LDA run on SnGe5Si2 (space group Cmm2), +4.5% biaxial strain in the (001) plane (remark: without LO-TO splitting) finished: top zone-centre optical mode = 361 cm-1
HSE06 run on rhombohedral aluminum carbide (space group R-3m), +3.6% shear strain between [0001] and [11-20] (remark: without LO-TO splitting) finished: top zone-centre optical mode = 889 cm-1; vs observed: unstrained Al4C3 (R-3m): highest zone-centre phonon = 864.4 cm⁻¹ (powder, Raman)